Task: estimate the r2SCAN result for a neutral B vacancy (VB) in BaB2Se6 [Cmce, #64] (B-rich).
Answer: defect formation energy 2.1 eV

Task: estimate the r2SCAN+rVV10 result for Sn15TaTe16 [R3m, #160].
Answer: density 6.63 g/cm³, energy above competing phases 75 meV/atom, cohesive energy 3.35 eV/atom and states at Fermi level 0.06 per eV per atom

Task: estimate the r2SCAN result for KAgIn [Cmcm, #63].
Answer: shear modulus 13 GPa and Young's modulus 35 GPa

Q: What does r2SCAN give for interstitial Li (Li_i) in half-Heusler DyPtBi (remark: 4f moments left out)?
A: The binding energy of one added Li atom is -0.36 eV, the voltage for one added Li atom is -0.36 V, the volume that one added Li atom takes up is 7.5 Å³ and the change of the cell's net moment with one Li atom added is 0.00 μB.

Task: estimate the r2SCAN+rVV10 result for the (11-20) surface of CdIn4P4Se [R3m, #160].
Answer: ionization energy 5.5 eV

Task: estimate the r2SCAN result for CaFe2As2 [I4/mmm, #139].
Answer: density 5.39 g/cm³, energy above competing phases 7 meV/atom, cohesive energy 4.01 eV/atom and states at Fermi level 0.11 per eV per atom

Task: estimate the r2SCAN result for Co2Al3 [I4/mmm, #139].
Answer: shear modulus 101 GPa and Young's modulus 251 GPa

Q: What does r2SCAN give for CaZn2AlSi [Imm2, #44]?
A: The net moment is 0.0 μB/atom.

Task: estimate the r2SCAN result for the (111) surface of MgAg2Au [I4/mmm].
Answer: surface energy 1.0 J/m2

Task: estimate the HSE06 result for Y16C7SbS8 [P-1, #2].
Answer: volume 20 Å³/atom

Q: What does RPBE give for the (110) surface of NiRh3Zn4 [P4/mmm, #123] (remark: on (110), O next to Ni and Zn, H to Ni and Rh)?
A: The energy of H2O's fragments side by side in RPBE is -0.08 eV.

Q: What does r2SCAN give for La3BiO2 [I4/mmm, #139]?
A: The density is 7.60 g/cm³, the energy above competing phases is 96 meV/atom, the cohesive energy is 5.71 eV/atom and the states at Fermi level is 0.63 per eV per atom.

Task: estimate the r2SCAN result for Hf5Zr2N2 [C2/m, #12].
Answer: density 11.20 g/cm³, energy above competing phases 99 meV/atom, cohesive energy 6.70 eV/atom and states at Fermi level 0.86 per eV per atom

Q: What does HSE06 give for sphalerite-type CdTe?
A: The bulk modulus in HSE06 is 39 GPa, the shear modulus in HSE06 is 15 GPa and the Young's modulus in HSE06 is 40 GPa.
As measured, it has a bulk modulus of 43.7 GPa, a shear modulus of 14.2 GPa and a Young's modulus of 37 GPa (zincblende).

Task: estimate the r2SCAN result for Li3Mg5PbBi3 [R3m].
Answer: volume 26 Å³/atom

Task: estimate the derived from a search for surface states (r2SCAN) result for Y2HfO5 [Cmcm, #63] (remark: may differ on a face or cut of like energy).
Answer: share of the crystal's semilocal gap that the face keeps 92 %